First-principles data

| formula | space group | case | experiment | method | atomic volume [Å³/atom] |
|---|---|---|---|---|---|
| manganese(II) aluminate spinel | #227 | - | - | PBE+U | 10.2 |
| BaAg₂S₂ | #164 | - | volume = 23.97 Å³/atom (diffraction) | DFT-PBEsol | 23.0 |
| Sn3MoSe6Te2 | Pm | - | - | rev-vdW-DF2 | 26.2 |
| ordered Si₀.₅Sn₀.₅ | #166 | (11-20) in-plane biaxial strain of +2% | - | DFT (LDA) | 26.9 |
| Cs2Pb2Cl3Br3 | Pmmm | - | - | DFT-PBEsol | 38.0 |
| PbS | F-43m | - | PbS (Fm-3m): volume = 25.91 Å³/atom (150 K, diffraction) | DFT (LDA) | 34.0 |
| CoNiSi₄ | #166 | (0001) in-plane biaxial strain of +2% | - | vdW-DF-cx | 13.3 |
| NiCu | #141 | - | - | DFT-PBE | 11.3 |
| ScAuGa | #186 | - | - | PET-MAD-S 1.6 (machine-learned potential) | 18.5 |
| Cd₂CrO₄ | #139 | pressure: 15 GPa | - | PET-OMat-S (machine-learned potential) | 11.1 |
| SnCoPF | #123 | - | - | CHGNet 0.3.0 (machine-learned potential) | 17.1 |
| Si2GeO6 | C2 | - | - | SevenNet-0 (machine-learned potential) | 13.7 |